{"formula": "Pd3 Rb2 Se4", "sg": "Fddd", "case": "Fe(Pd) (site 2 of 2), sublattice concentration 1/12", "xc": "PBEsol", "net spin magnetic moment per cell [Bohr magnetons]": 2, "maximum local spin moment [Bohr magnetons]": 2.023}
{"formula": "TiGaCl6", "sg": "R3", "case": "sheet, 1 layer", "xc": "HSE06", "total magnetic moment per atom [μ_B/atom]": 0.12}
{"formula": "Ni3Sn2Sb2", "sg": "C2/m", "case": "(001) surface, 15.4 Å film", "xc": "PBEsol", "surface formation energy [J/m^2]": 0.87}
{"formula": "Al4As3Sb", "sg": "Pmm2", "xc": "r2SCAN", "a-axis lattice constant [Å]": 4.101, "b lattice parameter [Å]": 8.213, "c-axis length [Å]": 5.797}
{"formula": "trigonal cesium antimony bromide", "sg": "P-3m1", "case": "Ge(Sb), sublattice concentration 1/4", "xc": "PBE", "a-axis lattice constant [Å]": 8.078, "c-axis length [Å]": 9.859, "average distance from the dopant site to its 6 nearest neighbors [Å]": 2.752, "relative change in volume per atom [%]": -2.736}
{"formula": "As", "sg": "Pm-3m", "experimental value": "As (R-3m): Young's modulus 39 GPa", "xc": "PBE", "density of states within about 0.4 eV of the Fermi energy [states/eV per atom]": 0.437, "polycrystalline shear modulus in the Voigt-Reuss-Hill approximation [GPa]": 36.19, "Hill Young's modulus EH [GPa]": 94.09, "C11 [GPa]": 167.9, "C12 [GPa]": 33.74, "C44 [GPa]": 23.32}
{"formula": "cotunnite-type calcium hydride(100) surface", "case": "thickness t = 5.9 Å", "xc": "PBE+D3", "EA [eV]": 2.41}
{"formula": "HfSSe", "sg": "P3m1", "xc": "PBE+rVV10L", "theoretical electronic band gap [eV]": 0.52}
{"formula": "Hf2 S5 Se3 Zr2", "sg": "Cm", "case": "nanosheet, 1L nanosheet", "xc": "LDA", "conduction-band effective mass [mₑ]": 0.34}
{"formula": "MoSi2-type Hf2Cu", "sg": "I4/mmm", "experimental value": "volume 18.64 Å³/atom (diffraction)", "xc": "SevenNet-l3i5 (machine-learned potential)", "V/N [Å³/atom]": 18.7}
{"formula": "hafnium nitride bromide (HfNBr)", "sg": "Pmmn", "case": "nanosheet, 1L nanosheet", "xc": "optB88-vdW", "theoretical lowest direct band-gap energy E_dir [eV]": 2.314}
{"formula": "Cd1 S3 Zn2", "sg": "I-4m2", "xc": "MACE-MPA-0 (machine-learned potential)", "V/N [Å³/atom]": 22.1}
{"formula": "As1 Ga5 N2 Sb2", "sg": "C2", "xc": "MACE-MPA-0 (machine-learned potential)", "polycrystalline shear modulus in the Voigt-Reuss-Hill approximation [GPa]": 25.15, "Hill Young's modulus EH [GPa]": 65.95, "highest Gamma-point phonon wavenumber of the calculated cell [cm⁻¹]": 384.0, "mixing energy relative to Ga5N2As3 and Ga5N2Sb3 in the C2 structure [meV per atom]": 9.533, "Poisson's ratio (Hill)": 0.311, "vL (polycrystal) [km s⁻¹]": 3.991}
{"formula": "Se2 Te4 Ti3", "sg": "P3m1", "xc": "PBE+D3(BJ)", "a-axis lattice constant [Å]": 3.622, "c-axis length [Å]": 18.75}
{"formula": "Al2 As4 B1 Ga1", "sg": "Pm", "case": "V(As)[0] (site 2 of 4), calculated in a cell of 32 atoms", "xc": "r2SCAN", "largest atomic shift in the host crystal [Å]": 0.412}
{"formula": "lithium iron arsenide (LiFeAs)", "sg": "P4/nmm", "xc": "PBEsol", "density of states within about 0.4 eV of the Fermi energy [states/eV per atom]": 0.603, "spin polarisation near the Fermi level [%]": -25.76, "maximum local spin moment [Bohr magnetons]": 0.310}